According to MACE-MPA-0 (machine-learned potential), FeNi6Pt (space group P4/mmm) has a mean atomic volume of 11.7 Å3/atom.
According to PBEsol, 2H-GeSi (+1.2% biaxial strain in the (11-20) plane) has a mean atomic volume of 21.8 Å3/atom.
According to PBEsol, S3SeZn4 (space group P3m1) (+1.5% biaxial strain in the (0001) plane) has a mean atomic volume of 20.4 Å3/atom.
According to PBEsol, AlInO3 (space group R3c) (+1.5% uniaxial strain along [1-100]) has a mean atomic volume of 10.3 Å3/atom.
According to WC, face-centered cubic nickel has a mean atomic volume of 10.5 Å3/atom. In experiments on it, the volume is 10.94 Å³/atom (293 K, diffraction).
According to PET-OMAD-S (machine-learned potential), TiHfSi (space group P63/mmc) (+1.2% biaxial strain in the (0001) plane) has a mean atomic volume of 16.6 Å3/atom.
At the LDA level, GaIn2N4Sc (space group Cm) shows a mean atomic volume of 13.8 Å3/atom.
At the PBE level, MnSi3Sr2 (space group Pnnm) shows a mean atomic volume of 22.9 Å3/atom.
According to MACE-MPA-0 (machine-learned potential), HLiNb2O6 (space group R3) (at 3 GPa) has a mean atomic volume of 10.1 Å3/atom.
According to PBEsol, Al2AsP (space group R3m) (-3% biaxial strain in the (0001) plane) has a mean atomic volume of 20.7 Å3/atom.
According to SevenNet-0 (machine-learned potential), BrFTl2 (space group P4/mmm) has a mean atomic volume of 31.6 Å3/atom.
At the PET-MAD-S 1.6 (machine-learned potential) level, BaNiSnTe4 (space group I-4) (+0.75% biaxial strain in the (001) plane) shows a mean atomic volume of 31.7 Å3/atom.